First-principles data

Zr4Pt4SnGeSi2 in Pm (-1.2% uniaxial strain along [001]) was studied in HSE06, where its mean atomic volume equals 19.5 Å³/atom.
Within r2SCAN, AgCo$_4$MnSe$_8$ in F$\bar{4}$3m is found to have a mean atomic volume of 18.9 Å³/atom.
Within PET-OMat-S (machine-learned potential), HfSc$_2$PdCu$_2$Zn$_3$ in Amm2 (+0.75% biaxial strain in the (001) plane) is found to have a mean atomic volume of 16.7 Å³/atom.
LiNbIrAl in P$\bar{4}$2m was studied in PBEsol, where its mean atomic volume equals 14.5 Å³/atom.
Within LDA, Cd$_4$Ag$_4$Bi$_3$Sb in I4mm is found to have a mean atomic volume of 22.3 Å³/atom.
Within r2SCAN+D3(BJ), C$_8$H$_8$OSe$_2$ in P$\bar{1}$ is found to have a mean atomic volume of 10.8 Å³/atom.
Li$_2$SrCrO$_4$ in I$\bar{4}$2m was studied in HSE06, where its mean atomic volume equals 11.7 Å³/atom.
Within PET-OMAD-S (machine-learned potential), orthorhombic KCNS (+3% uniaxial strain along [100]) is found to have a mean atomic volume of 20.8 Å³/atom. Experimentally, unstrained KCNS (Pbcm) has a volume of 20.93 Å³/atom (diffraction).
Within SG4, Mg$_4$Ta$_4$FeRu$_3$Ni$_4$ in P$\bar{4}$3m is found to have a mean atomic volume of 14.1 Å³/atom.
Within HSE06, MgHg$_2$STe$_2$ in Cm (at 0.5 GPa) is found to have a mean atomic volume of 30.9 Å³/atom.
Within r2SCAN+SOC, W$_3$Au in Pm$\bar{3}$n is found to have a mean atomic volume of 16.0 Å³/atom.
Within PBEsol, SnCdSSe in P2/m (-2.4% biaxial strain in the (001) plane) is found to have a mean atomic volume of 22.6 Å³/atom.
Al$_2$SeSCl$_2$ in Pm (+1.2% uniaxial strain along [010]) was studied in HSE06+D3, where its mean atomic volume equals 25.5 Å³/atom.
TaMoCN in R$\bar{3}$m was studied in SevenNet-0 (machine-learned potential), where its mean atomic volume equals 11.0 Å³/atom.
Within PBEsol, Mo$_2$InGaO$_8$ in Imm2 (at 7.5 GPa) is found to have a mean atomic volume of 10.9 Å³/atom.
Zr$_4$NiIn in P4/mcc (at 6 GPa) was studied in PBEsol, where its mean atomic volume equals 19.1 Å³/atom.